According to optB88-vdW, 2H-WSe2 (P63/mmc) has a lowest optical phonon at the zone centre (negative if imaginary) of 22.59 cm⁻¹.
At the GGA-PBEsol level, PbZrO₂Se (P4/mmm, no. 123) (at 7.5 GPa) shows a lattice constant a of 4.083 Å, a lattice constant c of 5.243 Å, a density of 7.779 g/cm³, a mean distance to the nearest neighbour of 2.326 Å, a shortest distance from Se to its first shell of neighbours of 2.621 Å and a longest distance from Se to its first shell of neighbours of 2.887 Å.
Measurements on AgLaNb2O7 (I41/acd) find a volume of 14.63 Å³/atom (diffraction). According to GGA-PBEsol, AgLaNb₂O₇ (I4̄m2, no. 119) has a volume of 14 Å³ per atom.
At the HSE06@PBE level, Na2PtO6 (R-3) (at 3 GPa) shows a computed band gap of 3.0 eV.
Measurements on unstrained Sr3Fe2O5 (Immm) find an ordered moment of 2.76 μB (for Fe, 1.4 K, neutron powder diffraction). According to HSEsol, Sr₃Fe₂O₅ (Immm, no. 71) ((001) plane strained biaxially by +1%, remaining dimensions unchanged) has a largest spin moment on one atom of 3.355 μB.
In experiments on GaN (hexagonal, P63mc), the bulk modulus is 210 GPa (Voigt average of measured single-crystal stiffnesses). At the LAK level, beta-GaN shows a bulk modulus of 171 GPa.
At the PW91 level, B2 MgAg (Pm-3m) (+3% biaxial strain in the (001) plane, other dimensions held) shows a density of states within about 0.2 eV of the Fermi level of 0.292 states/eV per atom, a mean Fermi velocity of 12.45 10⁵ m/s, an energy relative to the unstrained cell of 13.34 meV/atom and a mean in-plane stress, positive in tension of 3.627 GPa.
Experiment gives HfO2 (P21/c) a volume of 11.53 Å³/atom (diffraction). According to GGA-PBE, tetragonal HfO₂ has a volume of 11 Å³ per atom.
When unstrained In2Si2O7 (C2/m) is measured, the volume is 11.89 Å³/atom (300 K, diffraction). According to GGA-PBEsol, thortveitite-type In₂Si₂O₇ (-1% (001) biaxial strain) has a volume of 12 Å³ per atom.
At the r²SCAN level, CuNiRh₂F₁₂ (P1̄, no. 2) shows a magnetic moment of 0.3 μB per atom.
According to DFT-LDA, In₆N₂As₃Sb (P3m1, no. 156) ([112̄0] axis strained uniaxially by -3%) has an energy relative to the unstrained cell of 3.738 meV/atom and a uniaxial stress, positive in tension of -1.623 GPa.
At the WC level, MnFePtCo (Pmmm) shows a density of states within about 0.2 eV of the Fermi level of 0.829 states/eV per atom, a spin polarisation near the Fermi level of -50.78 % and a largest spin moment on one atom of 3.434 μB.
Experimentally, ThO2 (Fm-3m) has a band gap of 5.75 eV. At the GGA-PBEsol level, ThO₂ (Fm3̄m, no. 225) shows a computed smallest direct gap of 4.480 eV.
At the CHGNet 0.3.0 (machine-learned potential) level, PbRuO₃ (Pm3̄m, no. 221) shows a volume of 13 Å³ per atom.
When unstrained MgGeO3 (Pbca) is measured, the optical gap is 5.68 eV (polycrystal, 295 K, diffuse reflectance). At the r2SCANh level, MgGeO₃ (R3̄, no. 148) (at the lattice parameters of MgTiO₃) shows a computed band gap of 4.8 eV.
According to optB88-vdW, ordered Mo₀.₅W₀.₅S₂ (P6̄m2, no. 187) (-2% (0001) biaxial strain) has a volume of 18 Å³ per atom.
According to DFT-LDA, TaHfWC₃ (Imm2, no. 44) (at the lattice parameters of TaNbWC₃) has a density of states within about 0.2 eV of the Fermi level of 0.329 states/eV per atom.
When unstrained InTe (Fm-3m) is measured, the volume is 29.22 Å³/atom (diffraction). At the GGA-PBEsol level, InTe (Fm3̄m, no. 225) (-1.2% (001) biaxial strain) shows a volume of 29 Å³ per atom.
At the SevenNet-l3i5 (machine-learned potential) level, In₄Al₂P₃As₃ (P3m1, no. 156) shows a formation energy of -0.3 eV per atom.
When PdS (P42/m) is measured, the volume is 17.07 Å³/atom (diffraction). According to GGA-PBEsol, vysotskite (PdS) has a volume of 17 Å³ per atom.
At the PBE+D3(BJ) level, Ga2TeSe (P-6m2) (+2% uniaxial strain along [11-20]) shows an energy relative to the unstrained cell of 2.248 meV/atom and a uniaxial stress, positive in tension of 1.353 GPa.
At the PET-OMAD-S (machine-learned potential) level, ordered Sc₀.₅Al₀.₅N (P4/mmm, no. 123) shows a volume of 10 Å³ per atom.
At the WC level, Ta₆C₅ (C2/m, no. 12) shows a volume of 12 Å³ per atom.
At the PBE+D3(BJ) level, ordered W₀.₅Mo₀.₅Se₂ (P6̄m2, no. 187) (+2.4% (0001) biaxial strain) shows a lattice constant a of 3.358 Å, a lattice constant c of 12.64 Å, a density of 8.013 g/cm³, a mean distance to the nearest neighbour of 2.548 Å, a shortest distance from W to its first shell of neighbours of 2.551 Å and a longest distance from W to its first shell of neighbours of 2.551 Å.
At the GGA-PBE level, ZnSnCTe (I212121) (+2% biaxial strain in the (001) plane) shows a volume of 23 Å³ per atom.
At the r²SCAN level, WTiO₄ (Cmmm, no. 65) (+2% (010) biaxial strain) shows a density of states at the Fermi level of 0.670 states/eV per atom.
According to DFT-LDA, corundum V2O3 (R-3c) (remark: doubtful) has a density of states within about 0.2 eV of the Fermi level of 0.588 states/eV per atom and a spin polarisation near the Fermi level of -0.21 %.
As measured, GeS0.25Se0.75 (alloy, Pnma) has a band gap of 1.27 eV (nanostructure, diffuse reflectance). At the HSE06@PBE level, ordered GeS₀.₂₅Se₀.₇₅ (Pm, no. 6) (-2% (001) biaxial strain) shows a computed band gap of 0.7 eV.
According to GGA-PBEsol, MgAlSe₂I (P2/m, no. 10) has an elastic Debye temperature of 225.9 K.
At the r²SCAN level, GeSi2N4 (Imma) (+1.6% biaxial strain in the (001) plane) shows a volume of 9 Å³ per atom.
According to PBE+D3(BJ), GeS₂ (P4₂/nmc, no. 137) ((001) plane strained biaxially by -4.5%, remaining dimensions unchanged) has a mean distance to the nearest neighbour of 2.212 Å, a shortest distance from S to its first shell of neighbours of 2.212 Å and a longest distance from S to its first shell of neighbours of 2.212 Å.
According to GGA-PBE, ordered MnS₀.₅Se₀.₅ (R3̄m, no. 166) (+4.5% (0001) biaxial strain) has a magnetic moment of 0.0 μB per atom.